| Crystal | Symmetry | Case | Method | Volume per atom [A^3/atom] | observed |
|---|---|---|---|---|---|
| NaNCO | R3m | - | PET-OMAD-S (machine-learned potential) | 14.3 | volume 13.93 Å³/atom (diffraction) |
| rock-salt strontium sulfide | Fm3̄m | +1.2% uniaxial strain along [111] | optB88-vdW | 27.9 | unstrained SrS (Fm-3m): volume 27.27 Å³/atom (diffraction) |
| wurtzite boron phosphide | - | - | SCAN | 11.6 | BP (F-43m): volume 11.68 Å³/atom (diffraction) |
| rock-salt indium monotelluride | - | - | WC | 29.7 | volume 29.22 Å³/atom (diffraction) |
| zinc-blende SiGe | - | - | DFT (r2SCAN) | 21.3 | - |
| delta′-dititanium nitride | - | - | PET-OMat-S (machine-learned potential) | 12.8 | volume 12.58 Å³/atom (diffraction) |
| wurtzite InN | P63mc | at 5 GPa | PBEsol+D3(BJ) | 15.0 | InN (P63mc) at ambient pressure: volume 15.39 Å³/atom (diffraction) |
| rock-salt barium sulfide | Fm3̄m | +1% biaxial strain in the (001) plane | PET-OMAD-S (machine-learned potential) | 32.5 | unstrained BaS (Fm-3m): volume 32.58 Å³/atom (diffraction) |
| half-Heusler ZrRuSb | - | - | PET-OMAD-S (machine-learned potential) | 20.5 | - |
| BaZnSbF | P4/nmm | - | DFT-LDA | 22.5 | volume 24.08 Å³/atom (293 K, diffraction) |
| ZnO | F-43m | - | DFT (r2SCAN) | 11.9 | ZnO (P63mc): volume 11.80 Å³/atom (diffraction) |
| zinc-blende GaAs | F-43m | - | DFT (PBE) | 23.8 | volume 22.59 Å³/atom (diffraction) |
| Zn₂SSe | P4̄m2 | -1% biaxial strain in the (001) plane | DFT (PBE) | 22.2 | - |
| IrRhCu₆ | P6̄m2 | - | DFT (PBE) | 12.7 | - |
| ceria (CeO2) | Fm-3m | -0.75% biaxial strain in the (001) plane | DFT (r2SCAN) | 13.2 | unstrained CeO2 (Fm-3m): volume 13.20 Å³/atom (diffraction) |
| delafossite copper indium oxide | - | - | DFT (PBEsol) | 13.7 | volume 13.60 Å³/atom (diffraction) |